Computed values

formula  space group  functional  magnetization M [μB per atom]  lab value
Ti$_4$NiZn$_3$  No. 123  DFT-r2SCAN  0.00  -
Ca$_2$FeIr$_3$Ge$_4$  No. 115  DFT-r2SCAN  0.00  -
Y$_2$AgGe$_2$  No. 12  DFT-r2SCAN  0.11  -
AcURu$_2$  No. 166  DFT-r2SCAN  0.17  -
ordered Sr$_{0.5}$Ca$_{2.5}$Mn$_2$GaO$_8$  No. 6  r2SCAN+U  0.50  -
Hf$_4$Mn$_3$Ir  No. 47  DFT-r2SCAN  0.82  -
Na$_2$Cu(CO$_3$)(SO$_4$)  No. 11  r2SCAN+U  0.08  -
Li$_3$FeRhO$_5$  No. 2  r2SCAN+U  0.00  -
CaCrO3  P-1  r2SCAN+U  0.00  -
Rb$_2$TlNp$_2$O$_7$  No. 2  r2SCAN+U  0.00  -
Ag$_2$PuO$_4$  No. 10  DFT-r2SCAN  0.29  -
LiMoFeAl  No. 216  DFT-r2SCAN  0.00  -
Rb$_3$TlF$_7$  No. 8  DFT-r2SCAN  0.09  -
Co$_4$Zn  No. 87  DFT-r2SCAN  1.39  -
K$_4$Mn$_3$Cl$_{10}$  No. 139  r2SCAN+U+rVV10  0.00  -
Ag$_2$CuNiF$_6$  No. 14  r2SCAN+U  0.00  -
FePt$_3$  No. 59  DFT-r2SCAN  1.13  FePt3 (disordered, Fm-3m): saturation moment per atom 1 μB (disordered by plastic deformation, 24.9 at.% Fe)
Sc$_5$GaSn$_3$  No. 193  DFT-r2SCAN  0.00  -
La6PdAu2N  P21/c  DFT-r2SCAN  0.05  -
MnPtGa  P-6m2  DFT-r2SCAN  1.39  MnPtGa (Ni2In type, P63/mmc): saturation moment per atom 0.8767 μB (powder, 4 K, VSM magnetometry)
Cu5MnF12  C2/m  r2SCAN+U  0.00  -
CuMn2F9  P-3m1  r2SCAN+U  0.50  -
Na$_3$VSiO$_4$(BO$_3$)  No. 11  r2SCAN+U  0.00  -
Na$_2$MnThSe$_4$  No. 10  r2SCAN+rVV10  0.00  -